{"compound": "zinc-blende ZnS", "space_group": "F-43m", "system": "+3% uniaxial strain along [110]", "method": "Stillinger-Weber (force field)", "atomic volume [A^3/atom]": 20, "lab value": "unstrained ZnS (F-43m): volume = 20.51 Å³/atom (diffraction)"}
{"compound": "Y2Br4ICl", "space_group": "Cm", "method": "HSE06+D3", "atomic volume [A^3/atom]": 37}
{"compound": "rhombohedral bismuth telluride", "method": "rVV10", "atomic volume [A^3/atom]": 36, "lab value": "volume = 33.95 Å³/atom (diffraction)"}
{"compound": "TlOsOCl₄", "space_group": "C2/m", "system": "biaxial ε∥ = +3%, (100) plane", "method": "rVV10", "atomic volume [A^3/atom]": 23}
{"compound": "ditantalum silicide (Ta₂Si)", "space_group": "I4/mcm", "system": "biaxial ε∥ = -1.5%, (001) plane", "method": "DFT-HSE06", "atomic volume [A^3/atom]": 16}
{"compound": "Au₂CuLa", "space_group": "I4/mmm", "method": "vdW-DF-C09", "atomic volume [A^3/atom]": 20}
{"compound": "Zn₃BeSeTeS₂", "space_group": "Pmm2", "method": "r2SCAN+D3(BJ)", "atomic volume [A^3/atom]": 21}
{"compound": "KSrBiI6", "space_group": "P312", "method": "MACE-MPA-0 (machine-learned potential)", "atomic volume [A^3/atom]": 51}
{"compound": "ZnLa₇", "space_group": "Fm-3m", "method": "mBEEF", "atomic volume [A^3/atom]": 32}
{"compound": "Sn₆S₃Te₂Se", "space_group": "Cm", "method": "DFT-PBEsol", "atomic volume [A^3/atom]": 26}
{"compound": "MnLaSbO₆", "space_group": "P312", "method": "DFT-HSE06", "atomic volume [A^3/atom]": 13}
{"compound": "KAsS₂", "space_group": "P-3m1", "method": "DFT-r2SCAN", "atomic volume [A^3/atom]": 23}
{"compound": "GaAu₃Sr₂", "space_group": "Pmm2", "method": "DFT-r2SCAN", "atomic volume [A^3/atom]": 25}
{"compound": "HgCdMg₂Te₄", "space_group": "P3m1", "system": "biaxial ε∥ = -2%, (0001) plane", "method": "DFT-PBEsol", "atomic volume [A^3/atom]": 33}
{"compound": "PbGa₂ZnN₄", "space_group": "Pmm2", "method": "DFT-r2SCAN", "atomic volume [A^3/atom]": 13}
{"compound": "BAl6P6As", "space_group": "R3m", "method": "DFT-r2SCAN", "atomic volume [A^3/atom]": 20}
{"compound": "ordered Hg₀.₂₅Cd₀.₇₅O", "space_group": "Pmmm", "system": "-1.5% [010] uniaxial strain", "method": "optB88-vdW", "atomic volume [A^3/atom]": 14}
{"compound": "YAuGe", "space_group": "P63mc", "method": "DFT (LDA)", "atomic volume [A^3/atom]": 20, "lab value": "volume = 20.52 Å³/atom (diffraction)"}
{"compound": "Ga₂In₂AsSbP₂", "space_group": "Pm", "system": "pressurized to 0.5 GPa", "method": "PET-OMAD-S (machine-learned potential)", "atomic volume [A^3/atom]": 25}
{"compound": "VCu₂CsS₄", "space_group": "Ama2", "method": "DFT-HSE06", "atomic volume [A^3/atom]": 25}
{"compound": "LuCo2Ge2", "space_group": "I4/mmm", "method": "DFT-PBEsol", "atomic volume [A^3/atom]": 15}
{"compound": "Sn₂Pb₂MgS₅", "space_group": "Imm2", "method": "DFT-r2SCAN", "atomic volume [A^3/atom]": 24}
{"compound": "Fe2Pd4CuPt", "space_group": "Cmmm", "system": "at 8 GPa", "method": "DFT-r2SCAN", "atomic volume [A^3/atom]": 14}
{"compound": "VNa₂KSe₄", "space_group": "I-42m", "method": "DFT-r2SCAN", "atomic volume [A^3/atom]": 29}